DFT results

CaSO4 (F-43m) (-1% uniaxial strain along [111]) was studied in r²SCAN, where its lowest zone-center optical phonon frequency (negative if imaginary) equals -28.72 cm^-1, its mean clamped-ion dielectric constant equals 1.777, its n_avg (long-wavelength limit, mean over directions) equals 1.333 and its birefringence Δn (n_e − n_o) equals -0.001. As measured, unstrained CaSO4 (anhydrite, Cmcm) has an electronic permittivity of 2.5 (polycrystal, optical frequencies), a refractive index of 1.575 (at 589 nm, single listed index) and a size of the birefringence of 0.044 (single crystal, average value for the natural mineral). CaS2TeZn2 (Imm2, No. 44) was studied in GGA-PBE, where its lowest zone-center optical phonon frequency (negative if imaginary) equals 35.74 cm^-1. Within r²SCAN, hcp Cu (P63/mmc, No. 194) is found to have a lowest zone-center optical phonon frequency (negative if imaginary) of 111.2 cm^-1. Within LDA, PbSnO3 (Amm2) (+2.25% biaxial strain in the (010) plane) is found to have a lowest zone-center optical phonon frequency (negative if imaginary) of -81.21 cm^-1. Within PET-MAD-S 1.6 (machine-learned potential), CsFGeI2 (P4/mmm, No. 123) is found to have a lowest zone-center optical phonon frequency (negative if imaginary) of -319.1 cm^-1. Within GGA-PBEsol, CIn2S (R3m, No. 160) is found to have a lowest zone-center optical phonon frequency (negative if imaginary) of 65.93 cm^-1. CoFe2Ni (P3m1, No. 156) was studied in MACE-MPA-0 (machine-learned potential), where its lowest zone-center optical phonon frequency (negative if imaginary) equals 67.81 cm^-1. Within LDA, 1T-PtSe2 (P-3m1) is found to have a lowest zone-center optical phonon frequency (negative if imaginary) of 162.8 cm^-1. In2Se4Zn (I-4, No. 82) (-2% biaxial strain in the (001) plane) was studied in PET-OMAD-S (machine-learned potential), where its lowest zone-center optical phonon frequency (negative if imaginary) equals 63.64 cm^-1. Within PET-OMAD-S (machine-learned potential), IrRh (P4/mmm, No. 123) (-0.75% biaxial strain in the (001) plane) is found to have a lowest zone-center optical phonon frequency (negative if imaginary) of 176.7 cm^-1. CGeMoSn (Pmm2, No. 25) was studied in GGA-PBE, where its lowest zone-center optical phonon frequency (negative if imaginary) equals 20.48 cm^-1. Within SevenNet-l3i5 (machine-learned potential), Al3InP4 (P-43m) (-0.5% biaxial strain in the (001) plane) is found to have a lowest zone-center optical phonon frequency (negative if imaginary) of 100.0 cm^-1. Within PET-MAD-S 1.6+D3(BJ) (machine-learned potential), HNaS (P21/m, No. 11) (+5.4% shear strain between [001] and [010]) is found to have a lowest zone-center optical phonon frequency (negative if imaginary) of 86.25 cm^-1. Within MACE-MPA-0 (machine-learned potential), lonsdaleite-type Sn is found to have a lowest zone-center optical phonon frequency (negative if imaginary) of 38.47 cm^-1. PtCuAl3 (P3m1) (+2% biaxial strain in the (0001) plane, other dimensions held) was studied in EAM (force field) (remark: doubtful: it relaxed to a cell whose proportions differ from the given one's by over 8%), where its lowest zone-center optical phonon frequency (negative if imaginary) equals 57.06 cm^-1. Within MACE-MPA-0 (machine-learned potential), CuPt-ordered In0.5Ga0.5As (R3m, No. 160) is found to have a lowest zone-center optical phonon frequency (negative if imaginary) of 48.71 cm^-1. AsLi3 (I4/mmm, No. 139) (on the lattice of Li3Sb) was studied in GGA-PBEsol, where its lowest zone-center optical phonon frequency (negative if imaginary) equals 107.3 cm^-1. Within GGA-PBE, calcite-type ScBO3 (R-3c) (at 3 GPa) is found to have a lowest zone-center optical phonon frequency (negative if imaginary) of 178.2 cm^-1 and a mean clamped-ion dielectric constant of 3.908. Within GGA-PBEsol, PtCoAl4 (P4/mmm) is found to have a lowest zone-center optical phonon frequency (negative if imaginary) of 109.7 cm^-1. Ge3Ni3PtSi (Pm, No. 6) was studied in PET-OMat-S (machine-learned potential), where its lowest zone-center optical phonon frequency (negative if imaginary) equals 87.79 cm^-1. O3Sc2 (R-3c, No. 167) was studied in GGA-PBEsol, where its lowest zone-center optical phonon frequency (negative if imaginary) equals 205.6 cm^-1, its mean clamped-ion dielectric constant equals 4.827, its n_avg (long-wavelength limit, mean over directions) equals 2.197 and its birefringence Δn (n_e − n_o) equals -0.083. As measured, O3Sc2 (Ia-3) has an electronic permittivity of 4 (from n squared) and a refractive index of 1.9943 (single crystal, at 589.3 nm, small-prism refractometry). ordered Hf0.25Zr0.75S2 (Pmmm, No. 47) was studied in MACE-MPA-0 (machine-learned potential), where its lowest zone-center optical phonon frequency (negative if imaginary) equals -110.8 cm^-1. Within GGA-PBE, Sc2O2S (I4/mmm) is found to have a lowest zone-center optical phonon frequency (negative if imaginary) of -90.95 cm^-1. InGaB2N4 (Pm) was studied in MACE-MPA-0 (machine-learned potential), where its lowest zone-center optical phonon frequency (negative if imaginary) equals 68.49 cm^-1.